First-principles data

crystal  space group  case  method  remark  result  expt.
ordered LiCl0.5Br0.5  P4/mmm  neutral Li_i, 32-atom cell, chemical potentials of the pure elements  DFT-PBEsol  doubtful: it includes the strain energy of another functional's geometry  defect formation energy 2.15 eV  -
TaTiSi4  Amm2  -  MACE-MPA-0 (machine-learned potential)  -  volume 14.5 Å³/atom  -
Al3GaZn2O8  R-3m  neutral O_i, 28 atoms per supercell  HSE06@PBE  -  calculated widest gap near the Fermi level 5.004 eV; calculated gap between filled and empty levels 5.004 eV  -
ZnCdMgTe3  P3m1  Sb_Te (next to 4 Cd), site fraction 1/18  r2SCAN+D3(BJ)  doubtful: the moment doesn't fit the electron count, so bands are partly filled on this k-mesh  net spin moment of the cell 0.556 μB; largest spin moment on one atom 0.104 μB  -
TaW2Mo  Cmm2  -  DFT-PBEsol  -  transverse speed of sound in a polycrystal 2.771 km/s; elastic Debye temperature 365.7 K  -
SnCsICl2  P4/mmm  -  PET-OMAD-S (machine-learned potential)  -  elastic Debye temperature 148.1 K  -
1T-SnSSe  -  +0.8% biaxial strain in the (0001) plane  hybrid DFT (HSE06)  -  calculated widest gap near the Fermi level 1.564 eV; calculated gap between filled and empty levels 1.564 eV  SnSSe (alloy, P-3m1): band gap 1.59 eV (nanostructure, diffuse reflectance)
Sn3TiS4Te4  R3m  -  PET-OMat-S (machine-learned potential)  -  energy of formation -0.41 eV/atom  -
CsRbO2  Imm2  (100) surface, 6.3 Å film  PBE+D3  -  electron affinity 1.33 eV  -
VSi3C4  P3m1  B_C (site 4 of 4), site fraction 1/16  DFT (r2SCAN)  -  density of states within about 0.4 eV of the Fermi level 0.216 states/eV per atom; spin polarisation near the Fermi level 38.60 %; net spin moment of the cell 2.845 μB; largest spin moment on one atom 0.635 μB  -
ZrSSe  -  sheet  DFT-PBEsol  -  hole mass (harmonic mean over directions) 0.169 m_e  -
ordered Hf0.5Zr0.5C  R-3m  -  DFT-PBE  -  density of states within about 0.2 eV of the Fermi level 0.145 states/eV per atom  -
BiSb3STe5  Cm  -  PBE+D3(BJ)  -  energy of formation -0.12 eV/atom  -
(001) cubic SrSi2 surface  -  d_slab = 8.1 Å  DFT (r2SCAN)  -  work function 3.58 eV  -
ScInAl2O6  R3  Zn substituting for Al (site 1 of 2), 1 in 8  DFT-PBE  -  calculated widest gap near the Fermi level 3.354 eV; calculated gap between filled and empty levels 0.000 eV  -
(10-10) 4H-ZnS surface  -  d_slab = 16.7 Å  HSEsol  -  calculated band gap 2.85 eV  bulk ZnS (4H, P63mc): band gap 3.85 eV
(100) La2Na2Sb2O surface  Imm2  d_slab = 11.7 Å  MACE-MPA-0 (machine-learned potential)  -  surface energy 0.54 J/m2  -
SiC  P3m1  N_C (site 2 of 5), site fraction 1/20  DFT (LDA)  doubtful: it includes the strain energy of another functional's geometry  substitution energy -1.37 eV  -
Ir3V  Pm-3m  -  DFT-PBEsol  -  lattice constant a 3.794 Å; density 19.08 g/cm³; mean distance to the nearest neighbour 2.683 Å; shortest distance between two atoms 2.683 Å  a = 3.81 Å (diffraction)
(100) PdPtGeSi surface  Pmn2_1  d_slab = 7.1 Å  DFT (r2SCAN)  doubtful: it includes the strain energy of another functional's geometry  surface energy 1.40 J/m2  -
(0001) hcp Cu surface  -  d_slab = 12.5 Å  SCAN  -  density of states within about 0.2 eV of the Fermi level 0.320 states/eV per atom  -
V2MgO6  Amm2  -  DFT-PBE  -  mean electron mass 1.88 m_e  -
ZnLi6O4  P4_2/nmc  neutral H_i, 44 atoms per supercell  DFT-PBE  -  largest shift of a host atom 0.362 Å  -
CuCo2  I4/mmm  neutral V_Cu, 27 atoms per supercell  RPBE  -  density of states within about 0.4 eV of the Fermi level 1.013 states/eV per atom; spin polarisation near the Fermi level -66.92 %; net spin moment of the cell 29.81 μB; largest spin moment on one atom 1.690 μB  -
ε-InSe  -  -  PBE+D3(BJ)  doubtful: the gap is so narrow that the bands may be inverted  hole mass (harmonic mean over directions) 0.094 m_e  InSe (hexagonal): hole mass 0.5 m_e (in the basal plane)
(11-20) ZnCdSSe surface  R3m  d_slab = 6.1 Å  PBE0@PBE  -  calculated band gap 3.53 eV  Cd0.5Zn0.5S0.5Se0.5 (wurtzite, P63mc): band gap 2.43 eV (film, 300 K, optical transmission)
MoSTe  P3m1  sheet, 4 layers thick  PBE+D3(BJ)  -  cleavage energy 0.72 J/m2  -
4H-SnS2  -  -  PBE0  -  calculated widest gap near the Fermi level 2.693 eV; calculated gap between filled and empty levels 2.693 eV  band gap 2.22 eV (4-layer polytype, optical absorption)
(100) MgBaSi surface  P4/nmm  d_slab = 6.9 Å  rev-vdW-DF2  -  work function 3.31 eV  -
(11-20) PbAlZr4 surface  P-6m2  d_slab = 7.5 Å  DFT-PBEsol  -  density of states within about 0.2 eV of the Fermi level 1.087 states/eV per atom  -
Mg2Zn2SiGeO8  Imm2  -  DFT-PBE  -  hole mass (harmonic mean over directions) 1.209 m_e; shear modulus (Hill average) 84.08 GPa; Young's modulus (Hill average) 216.4 GPa; highest zone-centre vibration of the computed cell 757.2 cm⁻¹; energy of mixing from MgZnSiO4 and MgZnGeO4 in the Imma structure 4.296 meV/atom; Poisson's ratio (Hill average) 0.287  -
(010) Sr2Ge surface  Pnma  d_slab = 10.2 Å  CHGNet 0.3.0 (machine-learned potential)  -  surface energy 0.33 J/m2  -